r2SCAN+U run on rhombohedral CaNi3(CO3)4 (R32, no. 155) finished: pressure derivative of the band gap = 15.6 meV/GPa, calculated hydrostatic deformation potential of the gap (dE_g/dlnV) = -1.90 eV, relative change in magnetic moment per unit volumetric strain, (dM/M)/(dV/V) = 0.00, bulk modulus (K) = 122 GPa
DFT-r2SCAN run on monoclinic Cu2O(SeO3) (P21/c, no. 14) finished: pressure derivative of the band gap = -2.0 meV/GPa, calculated hydrostatic deformation potential of the gap (dE_g/dlnV) = 0.11 eV, calculated direct band gap deformation potential ∂Eg,dir/∂ln V = 0.38 eV, relative change in magnetic moment per unit volumetric strain, (dM/M)/(dV/V) = 0.05, bulk modulus (K) = 58.0 GPa [measured: Cu2O(SeO3) (cubic, P213): bulk modulus = 74.8 GPa (quoted from earlier high-pressure experiment)]
DFT-r2SCAN run on GdCuS2 (P21/c) finished: pressure derivative of the band gap = 4.8 meV/GPa, calculated hydrostatic deformation potential of the gap (dE_g/dlnV) = -0.40 eV, calculated direct band gap deformation potential ∂Eg,dir/∂ln V = -0.40 eV, relative change in magnetic moment per unit volumetric strain, (dM/M)/(dV/V) = 0.01, bulk modulus (K) = 83.7 GPa
DFT-r2SCAN run on LaTiVO6 (P3) finished: pressure derivative of the band gap = -10.5 meV/GPa, calculated hydrostatic deformation potential of the gap (dE_g/dlnV) = 1.35 eV, calculated direct band gap deformation potential ∂Eg,dir/∂ln V = 1.46 eV, bulk modulus (K) = 129 GPa